[PBE] Mg2In2O5 in P63/mmc: C33 = 192.3 GPa, C44 = 45.13 GPa, VRH Poisson's ratio = 0.345, v_L (polycrystal) = 6.122 km s⁻¹, polycrystalline transverse sound velocity = 2.979 km s⁻¹, Debye temperature (elastic) = 419.6 K
[PBEsol] GaAl2N3 in P3m1: C33 = 424.4 GPa, C44 = 98.01 GPa, VRH Poisson's ratio = 0.258, empirically estimated Vickers hardness = 17.27 GPa, v_L (polycrystal) = 9.072 km s⁻¹, polycrystalline transverse sound velocity = 5.184 km s⁻¹
[PBEsol] MgZnSn2O6 in R3: C33 = 219.0 GPa, C44 = 49.38 GPa, VRH Poisson's ratio = 0.321, v_L (polycrystal) = 6.239 km s⁻¹, polycrystalline transverse sound velocity = 3.207 km s⁻¹, Debye temperature (elastic) = 475.3 K
[GFN1-xTB (tight binding)] boron nitride (BN) in P-6m2: C33 = 10.41 GPa, C44 = 0.49 GPa, VRH Poisson's ratio = 0.240 [experimental value: BN (cubic, F-43m): Poisson's ratio = 0.12 (polycrystal, 298 K)]
[LDA] calcite-type indium orthoborate: C33 = 187.5 GPa, C44 = 72.89 GPa, VRH Poisson's ratio = 0.317, v_L (polycrystal) = 7.021 km s⁻¹, polycrystalline transverse sound velocity = 3.638 km s⁻¹, Debye temperature (elastic) = 558.0 K
[PBEsol] rutile zinc difluoride in P42/mnm: C33 = 199.2 GPa, C44 = 34.63 GPa, VRH Poisson's ratio = 0.358 [experimental value: C33 = 192.2 GPa, C44 = 39.5 GPa, Poisson's ratio = 0.341 (rutile, 298 K, Hill average of single-crystal constants, ultrasonic pulse)]
[PBE] C40 niobium disilicide in P6222: C33 = 441.1 GPa, C44 = 133.1 GPa, VRH Poisson's ratio = 0.182, v_L (polycrystal) = 8.059 km s⁻¹, polycrystalline transverse sound velocity = 5.024 km s⁻¹, Debye temperature (elastic) = 672.2 K [experimental value: C33 = 468 GPa (single crystal, resonant ultrasound spectroscopy), C44 = 145.3 GPa (single crystal, resonant ultrasound spectroscopy), Poisson's ratio = 0.18 (295 K, resonant ultrasound), Debye temperature = 688 K (single crystal, from elastic constants by resonant ultrasound spectroscopy)]
[PBEsol] Ga2InN3 in P-3m1: C33 = 445.6 GPa, C44 = 114.5 GPa, VRH Poisson's ratio = 0.259, v_L (polycrystal) = 6.856 km s⁻¹, polycrystalline transverse sound velocity = 3.911 km s⁻¹, Debye temperature (elastic) = 591.7 K